First-principles data

| Compound | Space group | System | Method | Remark | Result | observed |
|---|---|---|---|---|---|---|
| tetragonal CaMnRhP2 | I-4m2, no. 119 | - | r2SCAN+rVV10 | - | volume 15 Å³ per atom | - |
| tetragonal Cu2ZnI4 | I-42m, no. 121 | - | hybrid DFT (HSE06) | - | calculated band gap 3.1 eV | Cu2ZnI4 (I-42m): band gap = 3.1 eV (film, optical absorption) |
| orthorhombic Al4GeHfO10 | Amm2, no. 38 | - | WC | - | calculated band gap 4.1 eV | - |
| tetragonal MnCuSe2 | P-4m2, no. 115 | - | rVV10 | - | density 5.340 g/cm³; mean distance to the nearest neighbour 2.487 Å; lattice constant a 3.963 Å; lattice constant c 5.474 Å; mean distance from the Cu site to its 8 nearest neighbours 2.645 Å | - |
| orthorhombic Ti5Ga | Cmmm, no. 65 | - | MACE-MPA-0 (machine-learned potential) | - | volume 17 Å³ per atom | - |
| monoclinic Ba3SrZn2P2Sb2 | Pm, no. 6 | - | HSE12s | - | calculated smallest direct gap 1.077 eV; hole mass (harmonic mean over directions) 0.223 m_e | - |
| rhombohedral Na3PSe3S | R3m, no. 160 | - | mBEEF | - | volume 24 Å³ per atom | - |
| Mg2AgGaSe4 | I-42m | - | DFT-LDA | - | mean electron effective mass 0.12 electron masses | - |
| HfTi3Ga4Sb4 | I4mm | - | DFT (PBEsol) | - | volume 19 Å³ per atom | - |
| trigonal La3In2Ga | P-3m1, no. 164 | +0.75% uniaxial strain along [11-20] | PET-OMAD-S (machine-learned potential) | doubtful: this method may have relaxed the cell to another structure than the given one; without LO-TO splitting | highest zone-center phonon frequency 136 cm⁻¹ | - |
| MgIn2 | R32 | - | vdW-DF-cx | doubtful | density of states within about 0.2 eV of the Fermi level 0.388 states/eV per atom | - |
| AsPO2F6 | P-1 | - | SevenNet-l3i5+D3(BJ) (machine-learned potential) | - | bulk modulus 11 GPa | - |
| tetragonal Lu4Ti2MgZnN2 | I4/mmm, no. 139 | on the lattice of Sc4Ti2MgZnN2 | hybrid DFT (HSE06) | - | calculated band gap 0.0 eV | - |
| monoclinic Pb2Sn2Se2TeS | Cm, no. 8 | +1.6% uniaxial strain along [010] | PET-OMAD-S (machine-learned potential) | - | energy relative to the unstrained cell 0.937 meV/atom; uniaxial stress, positive in tension 0.664 GPa | - |
| cubic Mg3HgS4 | P-43m, no. 215 | - | DFT (PBEsol) | - | mean electron effective mass 0.20 electron masses | - |
| Nb3Pd | Cmmm | - | r2SCAN+SOC | - | volume 17 Å³ per atom | - |
| Cd4ZnSeTe4 | I-4m2 | -0.75% biaxial strain in the (001) plane | DFT (PBEsol) | - | volume 31 Å³ per atom | - |
| orthorhombic WTi3Si2Ge2 | Pmmm, no. 47 | - | hybrid DFT (HSE06) | - | calculated band gap 0.0 eV | - |
| triclinic SiGe2P3 | P-1, no. 2 | - | PBEsol+D3(BJ) | - | volume 20 Å³ per atom | - |
| SiGeO4 | Pnc2 | - | DFT (r2SCAN) | without LO-TO splitting | highest zone-center phonon frequency 878 cm⁻¹ | - |
| tetragonal CsCuC2 | P4/mmm, no. 123 | - | RPA@r2SCAN | - | formation energy 0.2 eV per atom | - |
| L12 Fe3Ge | - | -3% uniaxial strain along [111] | PBEsol+DMFT | - | largest lasting moment of a d shell in the paramagnet 1.696 μB; largest instantaneous moment of a d shell 2.278 μB; mass enhancement of the quasiparticles 4.578 | - |
| tetragonal Rb2KPdF6 | I4/m, no. 87 | - | PET-MAD-S 1.6 (machine-learned potential) | - | shear modulus (Hill average) 14.82 GPa; Young's modulus (Hill average) 39.41 GPa; elastic constant C11 54.02 GPa; elastic constant C12 29.69 GPa; elastic constant C13 25.82 GPa; elastic constant C33 79.93 GPa | - |
| monoclinic SrTa2O6 (strontium metatantalate) | C2/m, no. 12 | - | DFT (r2SCAN) | - | calculated band gap 4.7 eV | SrTa2O6 (orthorhombic, Pnma): band gap = 4.4 eV |
| rhombohedral CaMgPH | R-3m, no. 166 | +2% biaxial strain in the (11-20) plane | HSE03 | - | calculated smallest direct gap 2.830 eV; energy relative to the unstrained cell 4.753 meV/atom; mean in-plane stress, positive in tension 1.983 GPa | - |
| tetragonal Sc3NiIn2 | P4/mmm, no. 123 | - | DFT (PBEsol) | without LO-TO splitting | highest zone-center phonon frequency 260 cm⁻¹ | - |
| trigonal IrNiCu | P3m1, no. 156 | - | DFT (PBEsol) | - | volume 12 Å³ per atom | - |
| MnP-type PdSi | Pnma | -1.2% uniaxial strain along [001] | hybrid DFT (HSE06) | - | volume 15 Å³ per atom | unstrained PdSi (Pnma): volume = 14.51 Å³/atom (diffraction) |
| In3AlP3Sb | R3m | - | AM05 | - | volume 27 Å³ per atom | - |
| tetragonal SbAsO4 | I4_1/a, no. 88 | - | MACE-MPA-0+D3(BJ) (machine-learned potential) | - | highest zone-centre vibration of the computed cell 735.8 cm⁻¹ | - |
| monoclinic Zr2CoSi2 | C2/m, no. 12 | -3% uniaxial strain along [100], other dimensions held | PET-OMat-S (machine-learned potential) | - | lowest optical phonon at the zone centre (negative if imaginary) 129.3 cm⁻¹ | - |
| hexagonal SrHOI | P6_3mc, no. 186 | -2% biaxial strain in the (0001) plane | DFT (PBEsol) | - | volume 21 Å³ per atom | - |